{"formula": "Cu2AgSbS4", "sg": "I-42m, no. 121", "xc": "HSE06 hybrid DFT", "theoretical band gap [eV]": 0.7}
{"formula": "ordered SnTe0.75S0.25", "sg": "Pmn2_1, no. 31", "xc": "HSE06 hybrid DFT", "theoretical band gap [eV]": 0.3}
{"formula": "ilmenite-type SnTiO3", "sg": "R-3, no. 148", "xc": "HSE06 hybrid DFT", "theoretical band gap [eV]": 1.9, "observed": "band gap = 1.82 eV (powder, diffuse reflectance)"}
{"formula": "IrK2H7", "sg": "C2/c, no. 15", "xc": "HSE06 hybrid DFT", "theoretical band gap [eV]": 5.2}
{"formula": "V2O3F", "sg": "Amm2", "xc": "HSE06 hybrid DFT", "theoretical band gap [eV]": 2.1}
{"formula": "Fr2H2Se", "sg": "C2/c, no. 15", "xc": "HSE06 hybrid DFT", "theoretical band gap [eV]": 3.2}
{"formula": "CeLiSi2", "sg": "Pnma, no. 62", "xc": "r2SCAN meta-GGA", "theoretical band gap [eV]": 0.0}
{"formula": "Ca2NaKBr6", "sg": "R3, no. 146", "xc": "HSE06 hybrid DFT", "theoretical band gap [eV]": 5.8}
{"formula": "MoSnMgO6", "sg": "P4_2nm, no. 102", "xc": "r2SCAN meta-GGA", "theoretical band gap [eV]": 1.5}
{"formula": "K3HS2O8", "sg": "C2/c, no. 15", "xc": "r2SCAN meta-GGA", "theoretical band gap [eV]": 6.5}
{"formula": "FeLaCaO4", "sg": "C222_1, no. 20", "xc": "HSE06 hybrid DFT", "theoretical band gap [eV]": 3.5}
{"formula": "Mg2CaSrSi2", "sg": "P-3m1, no. 164", "xc": "HSE06 hybrid DFT", "theoretical band gap [eV]": 0.0}